DFT results

[LAK] ordered InAs0.4Sb0.6 (space group I-4m2), (100) slab, 6.9 Å thick film: ionization potential (IP) = 4.79 eV
[DFT (PBEsol)] A-type Gd2O3, (0001) slab, 17.5 Å thick film: ionization potential (IP) = 5.85 eV
[WC] ordered Ge0.5Si0.5O2 (space group Cmmm), (010) slab, 6.1 Å thick film: ionization potential (IP) = 7.96 eV
[HSE06@PBE] Pt4Se5S3, sheet (remark: doubtful): ionization potential (IP) = 6.23 eV
[HSE06@PBE] PbI2 (space group P63mc), ultrathin sheet, number of layers: 3: ionization potential (IP) = 6.59 eV
[PBE+D3(BJ)] γ-GaSe (space group R3m), sheet, 2 layers: ionization potential (IP) = 5.46 eV; vs observed: GaSe (P-6m2): ionisation energy 5.4 eV (ultraviolet photoemission in ultrahigh vacuum)
[WC] Mg2SnS3 (space group P-3m1), (10-10) surface, 16.4 Å film: ionization potential (IP) = 3.95 eV
[r2SCAN meta-GGA] ordered Ge0.75Si0.25 (space group C2/m), (100) slab, film thickness: 13.0 Å, termination: H: ionization potential (IP) = 4.59 eV
[RPBE] SrCdSnH2 (space group P3m1), (11-20) surface, 7.1 Å film: ionization potential (IP) = 3.94 eV
[r²SCAN+D3(BJ)] ordered WS0.5Se1.5 (space group C2/m), ultrathin sheet, number of layers: 2: ionization potential (IP) = 5.44 eV
[DFT (PBEsol)] ordered Mg0.5Zn0.5O (space group P3m1), (11-20) slab, 6.6 Å thick film: ionization potential (IP) = 5.92 eV
[DFT-LDA] Al5P4As (space group R3m), (11-20) surface, 5.8 Å film: ionization potential (IP) = 5.67 eV